Cs₆AlSb₃ (cesium aluminum antimonide) (space group P2₁/m) / PET-OMat-S (machine-learned potential) / volume 46.8 Å³/atom [expt.: volume 44.02 Å³/atom (diffraction)]
PtNi3 (space group C2/m) / MACE-MPA-0 (machine-learned potential) / volume 12.3 Å³/atom
BaAuIn₂Si (barium gold indium silicide) (space group I4mm) / GGA-PBEsol / volume 24.4 Å³/atom
CoSn₄ intermetallic (space group P4/nbm) / GGA-PBEsol / volume 21.6 Å³/atom
Ag3AsO4 (space group R3c) / GGA-PBEsol / volume 14.2 Å³/atom [expt.: Ag3AsO4 (P-43n): volume 14.31 Å³/atom (diffraction)]
Zr4PdAg (space group P4/mmm) / GGA-PBEsol / volume 20.0 Å³/atom
YNiAs (yttrium nickel arsenide) (space group Cmcm) / GGA-PBEsol / volume 17.7 Å³/atom
Tl₃AsSeS₂ (space group Cm) / GGA-PBEsol / volume 26.5 Å³/atom
Co₂VSi₂ (cobalt vanadium silicide) (space group I4/mmm) / r²SCAN / volume 12.1 Å³/atom
Fe₃RuP₄ (iron ruthenium phosphide) (space group C2) / GGA-PBEsol / volume 11.8 Å³/atom
ZrTi₂WC₄ (zirconium titanium tungsten carbide) (space group C2/m) / BEEF-vdW / volume 10.9 Å³/atom
ordered Cd₀.₂₅Hg₀.₇₅Se (space group I-42m) / Stillinger-Weber (force field) / volume 28.0 Å³/atom
TiCoSi₄ (titanium cobalt silicide) (space group R-3m) / GGA-PBEsol / volume 14.3 Å³/atom
NiAgCu₂ intermetallic (space group I4/mmm) / GGA-PBEsol / volume 12.4 Å³/atom
Au₂Ag₇PdSn₂ intermetallic (space group Cm) / HSE06 / volume 18.2 Å³/atom
RbScTe₂ (rubidium scandium telluride) (space group R-3m) / PET-OMat-S (machine-learned potential) / volume 34.8 Å³/atom
SrPdIn₄ intermetallic (space group Cmcm) / r2SCAN+SOC / volume 24.7 Å³/atom
AgIn₂PTe₂ (space group I-4m2) / BEEF-vdW / volume 32.7 Å³/atom
Nb2WB6 (space group R-3m) / PET-OMAD-S (machine-learned potential) / volume 8.9 Å³/atom
BaCaCdAs₂ (barium calcium cadmium arsenide) (space group Cmc2₁) / GGA-PBEsol / volume 27.4 Å³/atom
Ca₄Pd₃PtIn₂ intermetallic (space group P1) / HSE06 / volume 23.2 Å³/atom
Sc₂Ni₃Zn intermetallic (space group P6₃/mmc) / GGA-PBEsol / volume 13.8 Å³/atom
Ba₃Mg₂Cd₂Au₄ intermetallic (space group Imm2) / r²SCAN / volume 27.1 Å³/atom
Mg₄Sc₆HfZr intermetallic (space group I4/mmm) / GGA-PBEsol / volume 22.8 Å³/atom
Sr₄AgAu₃Bi₄ intermetallic (space group P-43m) / AM05 / volume 29.9 Å³/atom
In2Te3 (space group C2/m) / rev-vdW-DF2 / volume 30.8 Å³/atom [expt.: In2Te3 (F-43m): volume 35.18 Å³/atom (diffraction)]
NbRu₂RhAl₂ intermetallic (space group P4mm) / GGA-PBEsol / volume 14.0 Å³/atom
InGa3P3As (space group Pm) / MS2 / volume 22.4 Å³/atom
MgFeNi2C (space group P4/mmm) / r²SCAN (remark: doubtful) / volume 11.2 Å³/atom
Pd₄Ag₃ intermetallic (space group Immm) / GGA-PBEsol / volume 15.4 Å³/atom
Mg3IrGa3Ge2 (space group P-62m) / r²SCAN / volume 17.5 Å³/atom
KInTe₂ (potassium indium telluride) (space group I4/mcm) / vdW-DF3-opt1 / volume 33.0 Å³/atom [expt.: volume 33.53 Å³/atom (diffraction)]